Computed values

compound; symmetry; experiment; functional; formation energy [eV atom⁻¹]
Be2Si4C5; R3m; -; DFT-r2SCAN; -0.11
RbZnBrCl2; Pnma; -; DFT-r2SCAN; -1.63
MgVN2; P2/c; -; DFT-r2SCAN; -1.18
ordered Ba0.5Sr0.5HfO3; Pmn21; -; DFT-r2SCAN; -3.64
Cs2NiO3; Cmcm; -; r2SCAN+U; -1.14
NaZnGa3As2Se2; P3m1; -; DFT-r2SCAN; -0.67
LiMgCoNiGe2; P4mm; -; DFT-r2SCAN; -0.27
Mg3CdSb4; P21; -; r2SCAN+rVV10; -0.29
Ba4PbBi2SnO12; R3; -; DFT-r2SCAN; -2.08
ZnMoO4; P2/c; ZnMoO4 (P-1): formation enthalpy = -1139.7 kJ/mol; DFT-r2SCAN; -1.98
GaZrNbO6; I-4; -; DFT-r2SCAN; -2.90
NH4Ga4F12; I-43m; -; DFT-r2SCAN; -2.18
LaBi2; Cmce; -; r2SCAN+rVV10; -0.88
TcH8As4O16; P-1; -; HSE06+D3; -1.15
SnF3; R-3c; -; r2SCAN+rVV10; -2.45
Co2Pt3; I4/mmm; -; DFT-r2SCAN; -0.14
ordered In1.25Ga0.75Te5; I-4; -; r2SCAN+rVV10; -0.30
SiTe; R3m; -; r2SCAN+rVV10; 0.24
BeTaNF4; P4/nmm; -; r2SCANh; -2.81
Cu3O2(BO3); P21/c; -; r2SCAN+U; -1.25
LaAg2O4; C2/c; -; DFT-r2SCAN; -1.49
PdPb; P63/mmc; -; DFT-r2SCAN; -0.29
KGeB3; Cmcm; -; DFT-r2SCAN; -0.01
Ta4ReSi3; I4/mcm; -; DFT-r2SCAN; -0.59
LuHfN2; R-3m; -; DFT-r2SCAN; -2.03
YMgO; Cmce; -; DFT-r2SCAN; -2.13
Te3Se4; C2/c; -; r2SCAN+rVV10; 0.06
MoRuGe; F-43m; -; DFT-r2SCAN; -0.15
A-type Dy2O3; -; Dy2O3 (Ia-3): formation enthalpy = -1864 kJ/mol (powder, 298 K, solution calorimetry); DFT-r2SCAN; -3.87
CaCl2-type CaBr2; Pnnm; formation enthalpy = -682.8 kJ/mol; r2SCAN+rVV10; -2.30
GaSi4As; P212121; -; r2SCANh; 0.01
SrCaVMoO6; P42; -; DFT-r2SCAN; -2.84